Simulation summary

When ordered Cs₀.₅Rb₀.₅VN₂ (F4̄3m, No. 216) is calculated with r2SCAN meta-GGA, the calculated band gap is 0.78 eV. We ran GAM on Ti₂MoPt (P4/mmm, No. 123) and found that its volume per atom is 15.8 Å3/atom. When Cu₄Al (P2₁3, No. 198) (+1% (001) biaxial strain) is calculated with EAM (force field), the strain energy is 1.396 meV per atom and the ⟨σ∥⟩ (tension positive) is 1.728 GPa. When BaCaSnO4 (Cmc21) is calculated with r2SCAN meta-GGA, the formation enthalpy is -2.61 eV atom⁻¹. When CdSnAsP (C2, No. 5) (C2 atomic arrangement with 67% mixed pairs) is calculated with r2SCAN meta-GGA, the volume per atom is 26.9 Å3/atom. When C4H7BrINSe2 (Cc) is calculated with GGA-PBEsol, the calculated min. direct gap is 2.273 eV. When ordered Ga₀.₈₇₅Al₀.₁₂₅Te₀.₂₅Se₀.₇₅ (P3m1, No. 156) is calculated with DFT-LDA (remark: doubtful: it includes the strain energy of another functional's geometry), the formation enthalpy is -0.48 eV atom⁻¹. When CdCoO2 (P4/mmm) is calculated with vdW-DF2, the formation enthalpy is -0.89 eV atom⁻¹. We ran r2SCAN meta-GGA on SnCu₃O₄ (Pc, No. 7) (remark: doubtful: it includes the strain energy of another functional's geometry) and found that its formation enthalpy is -0.83 eV atom⁻¹. We ran GGA-PBEsol on Al₆C₃N₂ (R3̄m, No. 166) (ε_[11̄00] = -0.5%, uniaxial) and found that its strain energy is 0.222 meV per atom and its uniaxial normal stress (compression negative) is -1.304 GPa. We ran HSE06 hybrid DFT on wurtzite AlP (-1.5% (0001) biaxial strain) and found that its calculated band gap is 2.70 eV. In experiments on unstrained AlP (F-43m), the band gap is 2.45 eV (300 K). When zinc blende HgS is calculated with AM05, the formation enthalpy is -0.28 eV atom⁻¹. Experiment gives it a formation enthalpy of -54 kJ/mol (β, cubic). We ran HSEsol on Hf2ZrMo3N6 (P-62m) and found that its average DOS within approximately ±0.4 eV of the Fermi level is 0.172 states/eV per atom. When Co₄Ru₅ (I4/mmm, No. 139) is calculated with r2SCAN meta-GGA, the volume per atom is 12.1 Å3/atom. When C₁₂H₄F₄Cl₂Se₂ (P1̄, No. 2) is calculated with HSE06+D3 (remark: doubtful), the harmonic mean of the directional hole effective masses is 1.052 m_e. We ran MACE-MPA-0 (machine-learned potential) on LaPd₃Ni₂ (P6/mmm, No. 191) and found that its lowest q = 0 optical phonon frequency ν_opt (minus sign if imaginary) is 36.85 cm^-1. When PdAuAg₂Sn₆ (P2, No. 3) is calculated with DFT-LDA, the calculated band gap is 0.00 eV. We ran GGA-PBEsol on SrAcFeO₄ (I4mm, No. 107) (up-up-down magnetic order) and found that its net magnetic moment μ is 0.14 μ_B/atom. We ran GGA-PBEsol on V₂C (P3̄m1, No. 164) and found that its B0 is 235 GPa. When MgAl₂O₄ (R3m, No. 160) (ε_[112̄0] = -1.2%, uniaxial) is calculated with GGA-PBEsol, the electron effective mass m* is 0.41 m_e. We ran HSE06+D3 on FeGaI₆ (Cm, No. 8) and found that its shortest Ga–X distance (X in the first shell) is 2.490 Å and its longest Ga–X distance (X = first-shell neighbor) is 2.672 Å. We ran r2SCAN meta-GGA on LaBi₂O₄Cl (P4/mmm, No. 123) (+1% (001) biaxial strain) and found that its length of lattice vector a is 3.995 Å, its c-axis length is 9.078 Å, its D_calc is 7.521 g/cm3, its mean NN distance is 2.439 Å, its shortest Cl–X distance (X in the first shell) is 3.447 Å and its longest Cl–X distance (X = first-shell neighbor) is 3.995 Å. Experimentally, unstrained LaBi2O4Cl (P4/mmm) has a = 3.955, c = 9.127 Å (X-ray and neutron powder diffraction). When Rb₅RhSeO₂ (P4/mmm, No. 123) is calculated with r2SCAN+SOC, the net magnetic moment μ is 0.22 μ_B/atom. When ScSb (Pm-3m) is calculated with RPA@r2SCAN, the formation enthalpy is -0.66 eV atom⁻¹. In the lab, ScSb (Fm-3m) shows a formation enthalpy of -224 kJ/mol (298 K, direct synthesis calorimetry). When Ti₂N₂S (Cmc2₁, No. 36) (ε_[001] = +1%, uniaxial) is calculated with HSE06 hybrid DFT, the calculated band gap is 2.19 eV. When HfRh₄In₂Si (P4/mmm, No. 123) is calculated with HSEsol, the volume per atom is 15.2 Å3/atom. When AgTeS₂ (Pmn2₁, No. 31) (+1% (010) biaxial strain) is calculated with r2SCAN meta-GGA, the strain energy is 0.657 meV per atom and the ⟨σ∥⟩ (tension positive) is 0.414 GPa. When C₃₈H₂₂ (P2₁/c, No. 14) is calculated with r2SCAN+D3(BJ), the shortest C–X distance (X in the first shell) is 1.081 Å and the longest C–X distance (X = first-shell neighbor) is 1.431 Å. When PdAu₂Sn₄ (R3̄m, No. 166) is calculated with GGA-PBEsol (remark: without LO-TO splitting), the highest optical phonon frequency at Γ is 181 cm^-1. We ran PBEsol+DMFT on RuPtP (F4̄3m, No. 216) (-0.5% (110) biaxial strain) and found that its largest persistent d-electron local moment in the paramagnet is 0.037 μB, its largest unscreened (instantaneous) d-shell local moment is 1.456 μB and its quasiparticle mass enhancement is 1.106. When NbSn₂S₃Se₃ (R3, No. 146) is calculated with r2SCAN+rVV10, the length of lattice vector a is 6.510 Å, the c-axis length is 17.99 Å, the D_calc is 5.005 g/cm3, the mean NN distance is 2.534 Å, the shortest Nb–X distance (X in the first shell) is 2.370 Å and the longest Nb–X distance (X = first-shell neighbor) is 2.370 Å. We ran PBEsol+SOC on CoMnS₃ (P2₁/m, No. 11) and found that its average DOS within approximately ±0.2 eV of the Fermi level is 0.459 states/eV per atom, its maximum local spin moment is 2.238 μB and its maximum absolute m_orb over all atomic sites is 0.004 μB.